DFT results

With r2SCAN+D4, we obtain for 1T-titanium ditelluride (space group P-3m1) a volume of 27.7 Å³ per atom. In the lab, it shows a volume of 26.76 Å³/atom (diffraction). Calculations on EuNi₂Sb₂ (space group I4/mmm) with r²SCAN yield a volume of 20.5 Å³ per atom.